{"formula": "wurtzite CdS", "xc": "r²SCAN", "volume [Å³ per atom]": 25.5, "experimental value": "volume 25.12 Å³/atom (diffraction)"}